Computed values

crystal, symmetry, case, experimental value, method, remark, result
layered perovskite O4Sr2V, -, -, -, PBE, -, E_form -2.76 eV atom⁻¹
monoclinic Hf3S5Se3Zr, Pm, "two-dimensional crystal, 1 monolayer", -, r²SCAN+D3(BJ), -, theoretical band gap 1.07 eV
hcp silver(0001) slab, P6_3/mmc, 12.1 Å thick, Ag (Fm-3m): mean surface energy = 1.12 J/m² (solid at melting point), SCC-DFTB (tight binding), -, surface energy σ 1.09 J/m2
monoclinic CaCdO6Si2, C2/c, "Cd_Ca^{×}, 40-atom cell, chemical potentials of the pure elements", -, PBEsol, -, defect formation enthalpy ΔHf 4.60 eV
monoclinic CoSb2, P21/c, "(001) surface, 11.5 Å film", bulk CoSb2 (P21/c): band gap = 0.17 eV (thermal gap), LDA, doubtful, theoretical band gap 0.00 eV
monoclinic Al4GeO8(001) slab, C2/m, 7.6 Å thick, -, PBE0@PBE, -, "theoretical direct gap Eg,dir 4.406 eV"
tetragonal B2Ir5Mg2Ni, P4/mbm, -, -, PBE, doubtful: it includes the strain energy of another functional's geometry, E_form -0.31 eV atom⁻¹
ZnSiO3, C2/m, "(100) surface, 11.8 Å film", -, LDA, -, electron affinity χ 5.05 eV
Co4NiSi10, C2/m, "Ge substituting for Si (site 4 of 5), 1 in 30", -, LDA, doubtful: it includes the strain energy of another functional's geometry, energy of substitution 0.66 eV
MgZnO2, R-3m, "In substituting for Zn, under +1% of biaxial strain in the (0001) plane ({111} on the underlying cubic axes), 1 in 7", -, r2SCAN, doubtful: it includes the strain energy of another functional's geometry, energy of substitution 2.09 eV
tetragonal Ge2Rh2Y, I4/mmm, -, volume = 17.18 Å³/atom (diffraction), r²SCAN+rVV10, -, volume per atom 17.2 Å³ per atom
zinc-blende GaSb, F-43m, "(110) surface, 4.3 Å film", -, r2SCAN, doubtful: it includes the strain energy of another functional's geometry, surface energy σ 0.46 J/m2
Ta2V, I4/mmm, "(110) surface, 4.5 Å film", -, PBEsol, -, avg. NN distance rNN 2.514 Å; film thickness measured between the outermost atomic centers 2.123 Å; smallest interatomic separation 2.514 Å
brucite MgH2O2, P-3m1, "sheet, 2 layers", -, HSE06@PBE, -, electron affinity χ 0.87 eV
Cd5HgSTe5, P3m1, "Sb substituting for Te (site 5 of 5), 1 in 15", -, MACE-MPA-0 (machine-learned potential), -, energy of substitution 1.17 eV
trigonal SSeW, P3m1, "P_Se (site 1 of 4), substituted fraction x = 1/12", "SSeW (P3m1): optical gap = 1.89 eV (film, 1 layer, 4 K, reflectance contrast and photoluminescence)", AM05, -, theoretical maximum gap around the Fermi energy 0.446 eV; theoretical energy gap between occupied and unoccupied states 0.000 eV
KFeCl4, P21/c, "S substituting for Cl (site 2 of 4), 1 in 16", -, PBEsol, -, net μ_spin per cell 19 μB; largest atomic spin magnetic moment 3.724 μB
hexagonal MoS4Sn, P-6m2, "S_Sn^{×}, biaxially strained by +2.4% in the (0001) plane, supercell of 24 atoms, pure-element chemical potentials", -, PBE+D2, doubtful: it includes the strain energy of another functional's geometry, defect formation enthalpy ΔHf 2.70 eV
monoclinic Bi4Sb2Te9, C2/m, "two-dimensional crystal, 2 monolayers", -, r²SCAN+rVV10, -, electron affinity χ 4.39 eV
rhombohedral GaInS3, R32, -, -, PBEsol, -, E_form -0.55 eV atom⁻¹
CdI2-type hafnium diselenide, -, "two-dimensional crystal, 2 monolayers", -, HSE06, -, valence band maximum below the vacuum level 5.95 eV
zinc-blende CdTe, F-43m, "(110) surface, 4.7 Å film", bulk CdTe (F-43m): band gap = 1.56 eV (bulk), HSE06@PBE, -, theoretical band gap 2.63 eV
orthorhombic NbO6Pb2Sc, Amm2, -, "NbO6Pb2Sc (alloy, Pm-3m): band gap = 3.2 eV (optical absorption edge)", HSE06, -, theoretical maximum gap around the Fermi energy 3.890 eV; theoretical energy gap between occupied and unoccupied states 3.890 eV
hexagonal AsBr2KSn2(11-20) slab, P-6m2, 4.2 Å thick, -, HSE06, -, electron affinity χ 3.06 eV